Comparing methods with experiment: lattice constant c

### CdI2-type CaI2 (P-3m1)
| source | value | notes |
|---|---|---|
| HSE06+D3 | 7.162 Å | calculated |
| experiment | 6.96 Å | CdI2 type |

### ScMn2NbO6 (R3)
| source | value | notes |
|---|---|---|
| PBE+U | 14.38 Å | calculated |
| experiment | 14.179 Å | synchrotron powder X-ray diffraction at room temperature |

### I-AuBr
| source | value | notes |
|---|---|---|
| PBE+D3(BJ) | 9.072 Å | calculated |
| DFT (PBEsol) | 8.971 Å | calculated |
| experiment | 9.252 Å | diffraction |

### Th7Rh3 (P63mc)
| source | value | notes |
|---|---|---|
| DFT (LDA) | 6.139 Å | calculated |
| DFT (PBE) | 6.298 Å | calculated |
| DFT (PBEsol) | 6.189 Å | calculated |
| experiment | 6.287 Å | D102 |
| experiment | 6.293 Å | diffraction |
| experiment | 6.29 Å | D10_2 |

### Sc2MnIr5B2 (P4/mbm)
| source | value | notes |
|---|---|---|
| DFT (PBE) | 3.082 Å | calculated |
| experiment | 3.043 Å | Ti3Co5B2 type, 298 K |

### colquiriite-type LiCaNiF6
| source | value | notes |
|---|---|---|
| PBE+U | 9.81 Å | calculated |
| experiment | 9.745 Å | Guinier-de Wolff X-ray powder diffraction |

### Zr2BS (P63/mmc)
| source | value | notes |
|---|---|---|
| DFT (r2SCAN) | 12.33 Å | calculated |
| experiment | 12.271 Å | 293 K, powder XRD |

### CaSeO4 (I41/a)
| source | value | notes |
|---|---|---|
| DFT (PBE) | 11.89 Å | calculated |
| DFT (PBEsol) | 11.59 Å | calculated |
| DFT (r2SCAN) | 11.63 Å | calculated |
| experiment | 11.678 Å | single crystal, single-crystal X-ray diffraction |
| experiment | 11.664 Å | tetragonal |
| experiment | 11.664 Å | synchrotron X-ray powder diffraction |

### melilite-type Sr2MnGe2O7
| source | value | notes |
|---|---|---|
| PBE+U | 5.399 Å | calculated |
| hybrid DFT (HSE06) | 5.337 Å | calculated |
| DFT (r2SCAN) | 5.317 Å | calculated |
| experiment | 5.34 Å | melilite type, ceramic |
| experiment | 5.319 Å | 295 K, powder XRD |

### TiReSi (P-62m)
| source | value | notes |
|---|---|---|
| DFT (PBE) | 3.243 Å | calculated |
| DFT (r2SCAN) | 3.229 Å | calculated |
| DFT (PBEsol) | 3.206 Å | calculated |
| experiment | 3.223 Å | - |

### t-Te
| source | value | notes |
|---|---|---|
| DFT (LDA) | 5.927 Å | calculated |
| DFT (r2SCAN) | 5.911 Å | calculated |
| PBE0 | 5.769 Å | calculated |
| experiment | 5.9 Å | hexagonal |
| experiment | 5.929 Å | selenium type, hexagonal |

### Mg2NCl (R-3m)
| source | value | notes |
|---|---|---|
| DFT (r2SCAN) | 17.77 Å | calculated |
| DFT (PBEsol) | 17.78 Å | calculated |
| experiment | 17.857 Å | powder X-ray diffraction |